cubic perovskite KTaO$_3$, biaxially strained by +1.6% in the (111) plane by r2SCAN => atomic volume 13 Å³/atom; vs experiment: unstrained KTaO3 (Pm-3m): volume = 12.69 Å³/atom (298 K, diffraction)
Ba3In2O6 [I4/mmm] by MACE-MPA-0 (machine-learned potential) => atomic volume 18 Å³/atom; vs experiment: volume = 17.33 Å³/atom (diffraction)